Simulation summary

When ZrTi3S8 (space group R-3m) (at 6 GPa) is calculated with r2SCAN+rVV10, the calculated Eg is 0.00 eV.

When Ta2WTi (space group Fm-3m, #225) (at the lattice parameters of Ta2WCu) is calculated with HSE, the calculated Eg is 0.00 eV.

Experiment gives HfSiO4 (amorphous) a band gap of 6.0 eV. We ran HSE on zircon-type hafnium silicate and found that its calculated Eg is 6.78 eV.

We ran HSEsol on Cd2SSe (space group Pmm2) and found that its calculated Eg is 1.57 eV.

In experiments on unstrained WS2 (P63/mmc), the band gap is 1.4 eV (bulk, indirect). When tungstenite (tungsten disulfide) (space group P6_3/mmc, #194) (uniaxial strain ε = +1% along [11-20]) is calculated with r2SCAN+D3(BJ), the calculated Eg is 1.11 eV.

When Be2Zn2Te3Se (space group Pm, #6) is calculated with GW (G0W0 from PBE), the calculated Eg is 2.43 eV.

We ran HSE on Al5P4Sb (space group I-4, #82) and found that its calculated Eg is 2.05 eV.

We ran DD-PBE0 on Ag3VSe4 (space group P-43m) and found that its calculated Eg is 1.72 eV.

When TiNi2 (space group Cmcm, #63) (uniaxial strain ε = -1% along [010]) is calculated with HSE (remark: doubtful), the calculated Eg is 0.00 eV.

When calcium peroxide (CaO2) (space group Pna2_1, #33) (biaxially strained by -3% in the (001) plane, cell otherwise fixed) is calculated with mTASK, the calculated Eg is 5.52 eV.

We ran HSE12 on MgLuAu2Zn2 (space group P-3m1) and found that its calculated Eg is 0.00 eV.

In experiments on ZnSiAs2 (I-42d), the band gap is 1.7 eV. We ran evGW0@PBEsol on chalcopyrite zinc silicon arsenide (space group I-42d, #122) and found that its calculated Eg is 1.44 eV.

We ran GGA-PBEsol on CsKSb2SSe3 (space group P1, #1) and found that its calculated Eg is 1.45 eV.

When TiPt2Se4Te2 (space group P-3m1) (-2% uniaxial strain along [11-20]) is calculated with v2-sregTM, the calculated Eg is 0.00 eV.

When Lu4SnC2Sb (space group P-6m2, #187) is calculated with BEEF-vdW, the calculated Eg is 0.00 eV.

We ran HSE on ScAl2GaN4 (space group Pmm2, #25) and found that its calculated Eg is 3.81 eV.

When Co3Ni (space group Pm-3m, #221) (at 6 GPa) is calculated with HISS, the calculated Eg is 0.00 eV.

When Ge3Se2Te (space group C2/c, #15) is calculated with PBEsol0, the calculated Eg is 0.96 eV.

We ran AM05 on CuAuCdGeS3Te (space group P1, #1) (at 2 GPa) (remark: doubtful: the gap is so narrow that the bands may be crossed or inverted) and found that its calculated Eg is 0.14 eV.

In experiments on unstrained TiIrSb (F-43m), the optical gap is 2.4 eV (diffuse reflectance). When half-Heusler TiIrSb (uniaxial strain ε = -1.2% along [110]) is calculated with DD-RSH-CAM, the calculated Eg is 1.50 eV.

Experiment gives Cd0.5Zn0.5S0.5Se0.5 (wurtzite, P63mc) a band gap of 2.45 eV (film, 300 K, optical transmission). When CdZnSSe (space group Pmm2, #25) (biaxially strained by +2.4% in the (001) plane, cell otherwise fixed) is calculated with HSE, the calculated Eg is 1.90 eV.

When NiRe2O8 (space group P-3m1) (+3% biaxial strain in the (0001) plane, other dimensions held) is calculated with GW (G0W0 from r2SCAN), the calculated Eg is 5.08 eV.

When Pb2AlTaO6 (space group Fm-3m, #225) (-1% isotropic strain within the (001) plane) is calculated with MS2, the calculated Eg is 2.59 eV.

We ran LDA on HfPb2 (space group P4/nmm, #129) (at the lattice parameters of HfSb2) and found that its calculated Eg is 0.00 eV.